First-principles data

GGA-PBEsol run on B₄VZr [Immm] finished: density = 5.720 g/cm³, mean distance to the nearest neighbour = 1.976 Å, lattice constant a = 3.080 Å, lattice constant b = 5.314 Å, lattice constant c = 6.576 Å, mean distance from Zr to its 12 nearest neighbours = 2.425 Å
rigid-ion Morse (force field) run on CaTiO₃ (calcium titanate) [Imma] finished: volume = 11.3 Å³/atom [measured: CaTiO3 (Pnma): volume 11.18 Å³/atom (298 K, diffraction)]
GGA-PBEsol run on fcc palladium(001) slab, thickness t = 7.7 Å finished: surface energy = 1.93 J/m2 [measured: Pd (fcc, Fm-3m): mean surface energy 2.1 J/m²]
GGA-PBEsol run on ordered Ga₀.₃₇₅Al₀.₆₂₅As [P3m1], Ga-site Sn (SnGa) (site 2 of 3), site fraction 1/9 (remark: doubtful: it includes the strain energy of another functional's geometry) finished: substitution energy = 1.33 eV
GGA-PBE run on GeSi2N4 [P21/m], (010) surface, 7.4 Å film finished: electron affinity = 4.65 eV
r²SCAN+rVV10 run on beta-hafnium nitride bromide, two-dimensional (2D) nanosheet, thickness of 2 layers finished: ionization potential = 6.47 eV
PET-OMat-S (machine-learned potential) run on ordered Sn₀.₇₅Si₀.₂₅S₂, neutral vacant S site (VS) (site 2 of 3) in a sheet, 24-atom supercell, referenced to the pure elements finished: formation energy = 1.24 eV
GGA-PBEsol run on Al₅As₃GaP₃ [P3m1], Al-site Zn (ZnAl) (site 3 of 5), site fraction 1/20 (remark: doubtful: the moment doesn't fit the electron count, so bands are partly filled on this k-mesh) finished: computed widest gap near the Fermi level = 0.942 eV, computed gap between filled and empty levels = 0.000 eV
HSE03 run on cubic diamond (carbon) finished: computed band gap = 5.07 eV [measured: band gap 5.5 eV (diamond, bulk)]
r²SCAN run on GeHfO₈TiZr [P2] (remark: doubtful) finished: hole mass (harmonic mean over directions) = 2.323 m_e
HSE03 run on Be3CdS3Se [R3m], (11-20) surface, 7.2 Å film finished: computed band gap = 3.05 eV
BLYP+D3 run on CaCdO₄Zn₂ [Amm2] finished: hole mass (harmonic mean over directions) = 0.715 m_e, shear modulus (Hill average) = 15.18 GPa, Young's modulus (Hill average) = 43.29 GPa, highest zone-centre vibration of the computed cell = 560.9 cm⁻¹, Poisson's ratio (Hill average) = 0.426, longitudinal speed of sound in a polycrystal = 5.012 km/s
GGA-PBE run on Hg₃Se₂Te(010) slab [Imm2], thickness t = 6.8 Å finished: ionization potential = 5.12 eV
LDA run on ordered Sc₀.₅Al₀.₅N [P6̄m2], neutral vacant N site (VN) (next to 2 Al and 3 Sc), cell size N_atoms = 48 (remark: doubtful: the moment doesn't fit the electron count, so bands are partly filled on this k-mesh) finished: net spin moment of the cell = 0.630 μB, largest spin moment on one atom = 0.035 μB
SevenNet-l3i5+D3(BJ) (machine-learned potential) run on vacancy-ordered double perovskite cesium platinum iodide, neutral vacant Cs site (VCs), 36-atom supercell, referenced to the pure elements finished: formation energy = 3.71 eV
GGA-PBEsol run on Ta2NbGe4Si2, (001) film, about 13 Å thick (on the ordered crystal's own axes) finished: lattice constant a = 4.888 Å, lattice constant b = 8.459 Å, mean distance to the nearest neighbour = 2.610 Å, height between the outermost atoms = 11.43 Å